trigonal GeSi₅ [P-3m1] by GFN1-xTB (tight binding) → atomic volume 22.4 Å³ per atom
tetragonal CdZnS₂ [P-4m2] by DFT (PBEsol) → atomic volume 21.9 Å³ per atom
tetragonal TaMoN [P4/nmm], -1.5% biaxial strain in the (110) plane by DFT (PBEsol) → atomic volume 11.9 Å³ per atom [experiment: unstrained TaMoN (P4/nmm): volume 12.34 Å³/atom (diffraction)]
trigonal InGaN₂ [P3m1] by PET-OMat-S (machine-learned potential) → atomic volume 13.9 Å³ per atom
tetragonal Pb₂TeS [P4/mmm] by DFT-LDA → atomic volume 28.6 Å³ per atom
cubic Ag (silver) [Fm-3m] by DFT (PBE) → atomic volume 17.8 Å³ per atom [experiment: volume 16.87 Å³/atom (diffraction)]
2H-tungsten disulfide by GFN1-xTB (tight binding) (remark: doubtful: it relaxed to a cell whose proportions differ from the given one's by over 8%) → atomic volume 17.1 Å³ per atom [experiment: volume 17.68 Å³/atom (diffraction)]
rhombohedral Li₄PCl [R-3m], +1% biaxial strain in the (0001) plane by MACE-MPA-0 (machine-learned potential) → atomic volume 19.6 Å³ per atom
galena (PbS) [Fm-3m], started as rocksalt by DFT (PBEsol) → atomic volume 25.7 Å³ per atom [experiment: volume 25.91 Å³/atom (150 K, diffraction)]
trigonal NbMoS₃Se [P3m1], +1.2% biaxial strain in the (10-10) plane by rev-vdW-DF2 → atomic volume 19.5 Å³ per atom
trigonal Sn₃SSe₂ [P-3m1], at 4.5 GPa by vdW-DF-C09 → atomic volume 24.6 Å³ per atom
rhombohedral SnPb₄CGe₄ [R3m] by DFT (r2SCAN) → atomic volume 28.7 Å³ per atom
half-Heusler ScPdSb by DFT (PBEsol) → atomic volume 20.7 Å³ per atom
orthorhombic CdZn₂O₃ [Imm2], +3% biaxial strain in the (001) plane by PET-MAD-S 1.6 (machine-learned potential) → atomic volume 13.1 Å³ per atom
orthorhombic CdZnO₂ [Pmc2₁], +0.5% uniaxial strain along [100] by PW91 → atomic volume 14.2 Å³ per atom
trigonal MgBeO₂ [P3m1], +1.5% uniaxial strain along [1-100] by SevenNet-0 (machine-learned potential) → atomic volume 9.6 Å³ per atom